First-principles data

crystal; space group; system; functional; remark; volume [Å³/atom]; experiment
Ag3Sb; Pmm2; under uniaxial strain of -0.8% in the [100] direction; r²SCAN; -; 20; unstrained Ag3Sb (Pmm2): volume 18.69 Å³/atom (diffraction)
ordered Mg0.25Zn0.75O; R3m; -; MACE-MPA-0 (machine-learned potential); -; 12; -
KTaO2S; P4/mmm; -; PBE; -; 16; -
zinc-blende InP; F-43m; -1% uniaxial strain along [110]; SevenNet-0+D3(BJ) (machine-learned potential); -; 25; unstrained InP (F-43m): volume 25.41 Å³/atom (diffraction)
Ni8CoPt3; Pmmm; -; PET-OMat-S (machine-learned potential); -; 12; -
delafossite AlCuO2; R-3m; -; PET-OMAD-S (machine-learned potential); -; 10; volume 10.04 Å³/atom (diffraction)
Ge4Si5C5; Cm; under uniaxial strain of -3.6% in the [100] direction; r²SCAN; -; 13; -
PtTiSi; Pnma; +1.6% (001) biaxial strain; r²SCAN; -; 15; -
AsTe; Fm-3m; +1% (001) biaxial strain; SevenNet-l3i5 (machine-learned potential); -; 27; -
SnMn3C; Pm-3m; -; PBE; -; 12; -
La3Cs3Si2I4; Cc; +0.5% (001) biaxial strain; PBE; -; 46; -
CuAgO; P4322; -; PBEsol; -; 15; -
SnHfO4; P-4m2; -; LDA; -; 11; -
Heusler AlFe2Mn; -; -; CHGNet 0.3.0 (machine-learned potential); not the ground state; 11; -
CaSi6; Cmcm; -; PBE+D3; -; 18; -
Ni2Fe2Mn; I4mm; under uniaxial strain of -1% in the [001] direction; SevenNet-l3i5 (machine-learned potential); -; 11; -
ordered CdS0.5Se0.5; Pmn21; -; revPBE; -; 29; -
SnSi5Ge6; P3m1; -; GFN1-xTB (tight binding); -; 24; -
TaMn2; P63/mmc; -2% biaxial strain in the (10-10) plane; PBEsol; -; 12; unstrained TaMn2 (P63/mmc): volume 13.26 Å³/atom (diffraction)
Fe2Co2Ni3; I4mm; -; EAM (force field); -; 11; -
Nb5Te4; I4/m; -; PET-OMat-S (machine-learned potential); -; 23; volume 21.63 Å³/atom (diffraction)
Hf5P5O2; C2/m; -; AM05; -; 16; -
Ti3SrBa2O9; Pm; -1.2% (001) biaxial strain; r²SCAN; -; 13; -
CsLaCl4; R-3m; -; WC; -; 33; -